Crystal  Space group  Functional  Remark  Heat of formation [eV/atom]  lab value
HfSiC2  Pm  PET-OMat-S (machine-learned potential)  -  -0.17  -
HfZr2S5Se  P3m1  PBE+D3(BJ)  -  -1.62  -
MgCd3Zn2O6 (magnesium cadmium zinc oxide)  P3m1  vdW-DF-cx  doubtful: it includes the strain energy of another functional's geometry  -1.46  -
Nb4SiCN2  C2/m  SCAN  doubtful: it includes the strain energy of another functional's geometry  -0.73  -
InBNAs  R3m  r2SCAN  doubtful: it includes the strain energy of another functional's geometry  -0.20  -
Li4ZrS3O  Cmc21  RPBE  doubtful: it includes the strain energy of another functional's geometry  -1.61  -
WSbI  P-6m2  rev-vdW-DF2  -  0.45  -
HfMoS3 (hafnium molybdenum sulfide)  P21/m  PBEsol  -  -1.24  -
NaAg2SbS4  I-42m  PBE  -  -0.34  -
ε-InSe  P-6m2  LDA  doubtful: it includes the strain energy of another functional's geometry  -0.46  InSe (R3m): formation enthalpy -118 kJ/mol (powder, 298 K, standard enthalpy from Barin's thermochemical tables)
WReS2Te2  P-6m2  optB88-vdW  -  -0.16  -
Zr3TiSe8  Amm2  PBE  -  -1.17  -
GdB2C2  P4/mbm  PET-OMat-S (machine-learned potential)  -  -0.51  -
PbSrHf2O6 (lead strontium hafnium oxide)  P4/mmm  SevenNet-0 (machine-learned potential)  -  -2.99  -
Ba2N  R-3m  rev-vdW-DF2  doubtful: it includes the strain energy of another functional's geometry  -0.59  -
BaZn2Ga2  P4/nmm  rSCAN  doubtful: it includes the strain energy of another functional's geometry  -0.35  -
beta-Sn3N4  -  PBE  doubtful: it includes the strain energy of another functional's geometry  0.32  -
W-Co-Al compound W3Co8Al  R3m  PBE  -  -0.02  -
ScCu3In2O6  C2/m  r2SCAN  doubtful: it includes the strain energy of another functional's geometry  -1.76  -
Cd-Zn compound Cd3Zn5  Pmm2  PET-MAD-S 1.6 (machine-learned potential)  doubtful: it relaxed to a cell whose proportions differ from the given one's by over 8%  0.07  -
Y-Pd-Zn-Sn compound Y2PdZnSn4  P4/mmm  PBEsol  -  -0.59  -
Sr2MnGa2O6 (strontium manganese gallium oxide)  Cmce  PBE+U  -  -2.58  -
Mg5ZnO6 (magnesium zinc oxide)  C2/m  r2SCAN  doubtful: it includes the strain energy of another functional's geometry  -2.79  -
Ge2Ga2Te5  P-3m1  rVV10  -  -0.12  -